tetragonal URu2Si2 (I4/mmm, no. 139)
functional: LDA+U
remark: not the ground state
mean atomic volume: 15.6 Å³/atom
measured: volume 16.30 Å³/atom (diffraction)

orthorhombic Hf3AlAs (Cmcm, no. 63)
functional: GGA-PBEsol
mean atomic volume: 20.4 Å³/atom

PbTi2SnO6 (Amm2), -1.5% uniaxial strain along [100]
functional: GGA-PBEsol
mean atomic volume: 13.1 Å³/atom

trigonal Mg2Al2Se5 (P-3m1, no. 164)
functional: r²SCAN+D3(BJ)
mean atomic volume: 22.9 Å³/atom

C15Bi2O15W3 (P-1), at 2 GPa
functional: rVV10
remark: doubtful: the cell isn't fully relaxed
mean atomic volume: 15.3 Å³/atom
measured: C15Bi2O15W3 (P-1) at ambient pressure: volume 17.61 Å³/atom (diffraction)

tetragonal Sc4TaTiCo6 (I4/mmm, no. 139)
functional: r²SCAN
remark: doubtful
mean atomic volume: 15.0 Å³/atom

monoclinic Ag7Pt (C2/m, no. 12)
functional: r²SCAN+rVV10
mean atomic volume: 16.6 Å³/atom

monoclinic ZnVO3 (C2/c, no. 15), ferromagnetically ordered
functional: GGA-PBEsol
mean atomic volume: 10.6 Å³/atom

hexagonal Sc3O (P63/mcm, no. 193)
functional: r²SCAN
mean atomic volume: 18.3 Å³/atom

trigonal potassium hexafluorostannate(IV) (P-31m, no. 162)
functional: HSE06
mean atomic volume: 18.2 Å³/atom

hexagonal barium difluoride (P63/mmc, no. 194), under 12 GPa pressure
functional: GGA-PBEsol
mean atomic volume: 14.3 Å³/atom
measured: BaF2 (Fm-3m) at ambient pressure: volume 19.86 Å³/atom (diffraction)

Ru3PtAl4 (R-3m), +0.75% biaxial strain in the (0001) plane
functional: r²SCAN
mean atomic volume: 13.5 Å³/atom